First-principles data

At the PET-OMAD-S (machine-learned potential) level, monoclinic Y2Al2GeSi (space group C2/m, monoclinic) (+1.5% (100) biaxial strain) shows an E_strain of 5.842 meV per atom and an average in-plane normal stress (+ tensile, − compressive) of 3.028 GPa.

According to PET-OMAD-S (machine-learned potential), Ga4PAs2Sb (space group I-42m) has a ΔH_f of -0.3 eV per atom.

According to optB88-vdW, tetragonal ScInN2 (space group P4/mmm, tetragonal) (uniaxial strain ε = -0.75% along [001]) has an E_strain of 0.473 meV per atom and a uniaxial stress (tension positive) of -1.645 GPa.

At the DFT (PBEsol) level, 27R-SiC (+1% (0001) biaxial strain) shows a m_e* of 0.38 m_e. In the lab, unstrained SiC (alpha, wurtzite, P63mc) shows an electron mass of 0.6 m_e (300 K).

According to r2SCAN+D3(BJ), CdI2-type MgCl2 has a min. optical phonon freq. at Γ (imag. as negative) of 163.5 cm⁻¹.

At the DFT (PBE) level, monoclinic InGaAl2N4 (space group Pm, monoclinic) (+2.4% (010) biaxial strain) shows a m_e* of 0.18 m_e.

According to PW91, a nanosheet of GeSe (both in-plane lattice constants changed by +1.6%) has an E_vac − E_VBM of 4.8 eV.

According to DFT (PBE), tetragonal CoNiGe4 (space group P4/nmm, tetragonal) has a density of 7.285 g/cc, a mean nearest-neighbor separation of 2.458 Å, a cell parameter a of 4.039 Å, a unit cell dimension c of 11.40 Å and a d_avg (Ge site to first-shell neighbours) of 2.636 Å.

According to revPBE, LaAuAl3 (space group I4mm) has a ΔH_f of -0.7 eV per atom.

At the DFT (PBEsol) level, cubic La2ScInO6 (space group Fm-3m, cubic) shows a density of 6.546 g/cc, a mean nearest-neighbor separation of 2.188 Å, a cell parameter a of 8.150 Å and an average In-site bond length (6 nearest neighbors) of 2.068 Å.

At the DFT (PBEsol) level, Sr2HfTiO6 (space group P4mm) (+4.5% biaxial strain in the (001) plane) shows an E_strain of 52.05 meV per atom and an average in-plane normal stress (+ tensile, − compressive) of 13.50 GPa.

According to DFT (PBEsol), Cd2HgF6 (space group P-3m1) (-1.5% biaxial strain in the (0001) plane) has a m_e* of 0.38 m_e.

At the PET-OMat-S (machine-learned potential) level, NbMoO5 (space group Amm2) (-1.2% biaxial strain in the (001) plane) shows an atomic volume of 14 Å^3/atom.

According to DFT (LDA), orthorhombic Sn9Si7 (space group Cmm2, orthorhombic) (+0.8% (001) biaxial strain) has a calculated bandgap of 0.0 eV.

At the DFT (PBEsol) level, a sheet of HfSe2 shows a directional harmonic mean hole mass ⟨1/m_h*⟩⁻¹ of 0.164 m_e.

At the DFT (PBE) level, cubic perovskite BaSnO3 shows a calculated minimum vertical band gap of 0.834 eV. As measured, it has a smallest direct gap of 3.57 eV (cubic perovskite, single crystal, 300 K, STEM-EELS).

According to BLYP, orthorhombic HfGeO4 (space group Cmmm, orthorhombic) ([001]–[100] shear strain: +5.4%) has a calculated bandgap of 1.3 eV.

At the PW91 level, trigonal PbVCSn (space group P3m1, trigonal) shows a ΔH_f of 0.8 eV per atom.

According to PBE+D3(BJ), trigonal WTiS3Se (space group P3m1, trigonal) has an atomic volume of 18 Å^3/atom.

At the PBEsol+D3 level, tetragonal ZnIn2Se4 (space group I-4, tetragonal) shows an atomic volume of 25 Å^3/atom. When ZnIn2Se4 (I-4) is measured, the volume is 26.60 Å³/atom (diffraction).

At the DFT (PBEsol) level, monoclinic Ge2Sb2SeSTe3 (space group Cm, monoclinic) shows an atomic volume of 28 Å^3/atom.

At the DFT (PBE) level, CuAu-ordered InGaP2 shows an elastic constant C33 of 104.6 GPa, an elastic constant C44 of 50.16 GPa, a Poisson's ratio from the Hill-averaged bulk and shear moduli of 0.255, an estimated Vickers hardness (empirical correlation) of 5.912 GPa, a polycrystalline longitudinal sound velocity of 5.230 km s⁻¹ and a v_t (polycrystal) of 3.001 km s⁻¹.

According to PET-OMat-S (machine-learned potential), fluorite-type CoSi2 (space group Fm-3m, cubic) (external pressure of 5 GPa) (remark: without LO-TO splitting) has a top zone-centre optical mode of 355 cm⁻¹.

At the PET-OMAD-S (machine-learned potential) level, triclinic Mg4ZrSnSi2N8 (space group P1, triclinic) shows a min. optical phonon freq. at Γ (imag. as negative) of 146.0 cm⁻¹.